compound & space group & system & experimental value & method & remark & result \\
\hline
CsK$_2$ScP$_2$O$_8$ & No. 164 & neutral P self-interstitial, 28-atom cell & - & HSE06 & - & calculated widest DOS gap near the Fermi level E$_F$ 2.169 eV; calculated occupied-unoccupied gap 2.169 eV; total spin magnetic moment of the cell 1 Bohr magnetons; highest spin magnetic moment among all atomic sites 0.176 Bohr magnetons \\
ilmenite-type ZnSnO3 & R-3 & Rh substituting for Zn, 1 in 8 & undoped ZnSnO3 (R-3): optical gap 3.7 eV (at an unstated temperature, by optical absorption) & HSE06 & doubtful: a missing or small moment may come from starting with too little spin, or none & calculated widest DOS gap near the Fermi level E$_F$ 2.144 eV; calculated occupied-unoccupied gap 0.000 eV \\
Ba$_3$NiO$_4$ & No. 167 & - & - & PBEsol & doubtful & calculated widest DOS gap near the Fermi level E$_F$ 0.992 eV \\
Mg3Zn5S5Se3 & P3m1 & - & - & DD-r²SCANH & - & calculated widest DOS gap near the Fermi level E$_F$ 3.346 eV; calculated occupied-unoccupied gap 3.346 eV \\
GaAl$_5$P$_6$ & No. 157 & - & - & HSE06 & - & calculated widest DOS gap near the Fermi level E$_F$ 2.504 eV; calculated occupied-unoccupied gap 2.504 eV \\
barium tetrafluoridobromate(III) & No. 82 & neutral F-site vacancy (site 3 of 4), 44-atom cell & - & r²SCAN+rVV10 & - & calculated widest DOS gap near the Fermi level E$_F$ 2.120 eV; calculated occupied-unoccupied gap 1.482 eV \\
In$_2$Al$_4$AsSb$_5$ & No. 1 & neutral As on the Sb site (site 1 of 5), 24-atom cell & - & r²SCAN0 & - & calculated widest DOS gap near the Fermi level E$_F$ 1.800 eV; calculated occupied-unoccupied gap 1.800 eV \\
CdHg$_2$S$_3$ & No. 5 & Ga substituting for Hg, 1 in 8 & - & vdW-DF-cx & - & calculated widest DOS gap near the Fermi level E$_F$ 0.583 eV; calculated occupied-unoccupied gap 0.000 eV \\
NaRhSe2 & R-3m & neutral Se-on-Rh antisite, 28-atom cell & - & vdW-DF2 & - & calculated widest DOS gap near the Fermi level E$_F$ 0.665 eV; calculated occupied-unoccupied gap 0.000 eV \\
chalcopyrite silver indium disulfide & - & Ru substituting for In, 1 in 8 & undoped AgInS2 (chalcopyrite, I-42d): band gap 1.9 eV & HSE06 & - & calculated widest DOS gap near the Fermi level E$_F$ 1.231 eV; calculated occupied-unoccupied gap 0.000 eV \\
Pb$_2$CdSeTe$_2$ & No. 164 & As substituting for Te, 1 in 8 & - & r²SCAN-L & doubtful: the moment doesn't fit the electron count, so bands are partly filled on this k-mesh & calculated widest DOS gap near the Fermi level E$_F$ 0.329 eV; calculated occupied-unoccupied gap 0.000 eV \\
silicon(IV) oxide & No. 72 & Se substituting for O (site 1 of 2), 8.33% Se & undoped SiO2 (phase not stated): band gap 9.0 eV (indirect) & HSE06 & - & calculated widest DOS gap near the Fermi level E$_F$ 5.256 eV; calculated occupied-unoccupied gap 5.256 eV \\